{"compound": "Cd₂Zn₄S₅Te", "space_group": "P3, No. 143", "system": "biaxially strained by -1.5% in the (0001) plane", "method": "r2SCAN", "out-of-plane strain ε_⊥ for the (0001) orientation [%]": 1.008}
{"compound": "SmB₅C", "space_group": "P4mm, No. 99", "system": "biaxially strained by +0.5% in the (001) plane", "method": "PBEsol", "DOS within ~0.2 eV of E_F [states/eV per atom]": 1.416, "spin polarisation of the electronic states near the Fermi level [%]": 91.38, "max. atomic spin moment m_s [μB]": 5.505, "strain energy [meV per atom]": 0.665, "average in-plane stress (tensile positive) [GPa]": 2.375}
{"compound": "Hf₃CdC₂", "space_group": "P6₃/mmc, No. 194", "method": "PET-MAD-S 1.6 (machine-learned potential)", "lowest q = 0 optical phonon frequency ν_opt (minus sign if imaginary) [cm^-1]": 24.87}
{"compound": "RbLi₂BrCl₂", "space_group": "Immm, No. 71", "system": "uniaxial strain ε = -0.8% along [010]", "method": "HSE06", "remark": "doubtful", "reciprocal of the direction-averaged inverse hole effective mass [m0]": 1.505}
{"compound": "Ir₃Ge", "space_group": "Pm3̄m, No. 221", "method": "MS2", "DOS within ~0.2 eV of E_F [states/eV per atom]": 0.999, "Fermi-surface average of v_F [10⁵ m/s]": 2.744}
{"compound": "AgInSe₂ (silver indium selenide)", "space_group": "Amm2, No. 38", "method": "PET-OMat-S (machine-learned potential)", "transverse acoustic velocity v_T in polycrystalline form [km/s]": 1.448, "Debye characteristic temperature from elastic data [K]": 157.7, "observed": "AgInSe2 (I-42d): transverse speed of sound 1.51 km/s (by ultrasonic resonance interference, on a polycrystal); AgInSe2 (chalcopyrite, I-42d): Debye temperature 138 K (single crystal)"}
{"compound": "Hf₂Ir₂Co₂ZnIn", "space_group": "P4̄m2, No. 115", "method": "PET-OMat-S (machine-learned potential)", "remark": "without LO-TO splitting", "top zone-centre optical mode [cm^-1]": 203}
{"compound": "Ca₂HFBr₂", "space_group": "P4̄m2, No. 115", "method": "MS2", "reciprocal of the direction-averaged inverse hole effective mass [m0]": 1.519}
{"compound": "A15 V₃Pt", "space_group": "Pm3̄n, No. 223", "system": "uniaxial strain ε = -3% along [111]", "method": "r2SCAN", "volume [A^3/atom]": 14, "observed": "unstrained V3Pt (Pm-3n): volume 13.95 Å³/atom (diffraction)"}
{"compound": "C₄H₅BrClN₃", "space_group": "P1̄, No. 2", "system": "biaxially strained by +3% in the (001) plane", "method": "PET-OMAD-S+D3(BJ) (machine-learned potential)", "strain energy [meV per atom]": 2.094, "average in-plane stress (tensile positive) [GPa]": 0.818}
{"compound": "K₂CaPbBr₆", "space_group": "Fm3̄m, No. 225", "method": "PET-OMAD-S (machine-learned potential)", "formation enthalpy [eV atom⁻¹]": -1.6}
{"compound": "PtNi2Ga", "space_group": "I-4m2", "system": "at 7.5 GPa", "method": "r2SCAN", "DOS within ~0.2 eV of E_F [states/eV per atom]": 1.195, "Fermi-surface average of v_F [10⁵ m/s]": 2.301}
{"compound": "TaNbNiAl", "space_group": "F-43m", "method": "PBEsol", "remark": "without LO-TO splitting", "top zone-centre optical mode [cm^-1]": 295}
{"compound": "FeCu₃", "space_group": "Cmcm, No. 63", "method": "SCAN+rVV10", "remark": "doubtful: it includes the strain energy of another functional's geometry", "formation enthalpy [eV atom⁻¹]": 0.1}
{"compound": "Ni₉ZnSn₂", "space_group": "P4/mmm, No. 123", "method": "PBEsol", "DOS within ~0.4 eV of E_F [states/eV per atom]": 1.056, "spin polarisation of the electronic states near the Fermi level [%]": -19.96, "Voigt–Reuss–Hill shear modulus [GPa]": 81.52, "Young's modulus E in the Hill approximation [GPa]": 214.3, "c11 [GPa]": 266.3, "c12 [GPa]": 152.7}
{"compound": "KMnCl3", "space_group": "Pm-3m", "method": "HSE06", "volume [A^3/atom]": 26}
{"compound": "Y₂Se₃ (yttrium(III) selenide)", "space_group": "P3̄m1, No. 164", "method": "LDA", "CBM effective mass [m0]": 0.37}
{"compound": "C6H5ClN2", "space_group": "P-1", "system": "at 6 GPa", "method": "HSE06+D3(BJ)", "computed E_g [eV]": 3.2}
{"compound": "ZrSiSe4", "space_group": "I41/amd", "method": "TASK", "reciprocal of the direction-averaged inverse hole effective mass [m0]": 0.880}
{"compound": "Co₆N", "space_group": "P3̄1m, No. 162", "system": "ISPIN = 1", "method": "PBEsol", "lattice constant a [Å]": 4.280, "unit-cell edge length c [Å]": 4.201, "crystal density [g cm⁻³]": 9.160, "mean NN distance [Å]": 1.823}
{"compound": "Ti2Nb2Si3", "space_group": "R-3m", "method": "MACE-MPA-0 (machine-learned potential)", "lowest q = 0 optical phonon frequency ν_opt (minus sign if imaginary) [cm^-1]": 87.29}
{"compound": "InAu2Sb", "space_group": "P4/mmm", "system": "+1% uniaxial strain along [100]", "method": "HSEsol", "computed E_g [eV]": 0.0}
{"compound": "Hf4Nb4Mo", "space_group": "I4/mmm", "method": "r2SCAN", "volume [A^3/atom]": 19}
{"compound": "LaHg₂Zn", "space_group": "Fm3̄m, No. 225", "method": "PET-MAD-S 1.6 (machine-learned potential)", "volume [A^3/atom]": 23}
{"compound": "Nb₆Au₇", "space_group": "R3̄m, No. 166", "method": "PET-OMat-S (machine-learned potential)", "remark": "without LO-TO splitting", "top zone-centre optical mode [cm^-1]": 244}
{"compound": "La₂CoSiGe", "space_group": "Cm, No. 8", "system": "uniaxial strain ε = -2.4% along [100]", "method": "r2SCAN", "longest Ge–X distance (X = first-shell neighbor) [Å]": 2.569}
{"compound": "C₁₁H₂₀N₂Te₃", "space_group": "P1, No. 1", "method": "HSE06+D3(BJ)", "computed E_g [eV]": 1.9}
{"compound": "ordered GaSe₀.₅S₀.₅", "space_group": "P2/m, No. 10", "system": "uniaxial strain ε = -0.5% along [010]", "method": "PBEsol", "CBM effective mass [m0]": 0.36}
{"compound": "Ta₃VCo₂", "space_group": "Fmm2, No. 42", "system": "uniaxial strain ε = +1% along [001]", "method": "optPBE-vdW", "volume [A^3/atom]": 15}
{"compound": "Pb₃MgS₄", "space_group": "P4/mmm, No. 123", "method": "SCAN", "CBM effective mass [m0]": 0.17}
{"compound": "MgSiO3 post-perovskite", "space_group": "Cmcm", "system": "+2.4% uniaxial strain along [100], other dimensions held", "method": "r²SCAN+D3(BJ)", "remark": "doubtful", "reciprocal of the direction-averaged inverse hole effective mass [m0]": 1.572}
{"compound": "1T-hafnium ditelluride", "system": "shear strain of +2.25% between the [11̄00] and [112̄0] directions", "method": "r²SCAN+D3(BJ)", "mean NN distance [Å]": 2.869, "minimum distance from Hf to its nearest neighbors [Å]": 2.869, "longest Hf–X distance (X = first-shell neighbor) [Å]": 2.887}